SnRh2 (110) in Pnma (8.4 Å film) was studied in r²SCAN, where its near-Fermi-level density of states (DOS, window half-width ≈ 0.2 eV) equals 0.868 states/eV per atom.
Within GGA-PBEsol, a P_C center in SnMn3C in Pm-3m (1 in 8) is found to have an energy of substitution of 1.47 eV.
Al substituting for Sn in tetragonal perovskite SnTiO3 in P4mm (25% Al) was studied in DD-r2SCANH, where its calculated largest eigenvalue gap in the neighborhood of the Fermi level equals 1.645 eV, its calculated HOMO-LUMO energy gap ΔEHL equals 0.904 eV, its net spin magnetic moment per cell equals 0.991 Bohr magnetons and its maximum local spin moment equals 0.349 Bohr magnetons. Experiment gives undoped SnTiO3 (R-3) a band gap of 1.82 eV (powder, diffuse reflectance).
Within r²SCAN, ordered BeHg0.5Zn0.5Te2 in P3m1 is found to have a volume per atom of 27.1 Å3/atom.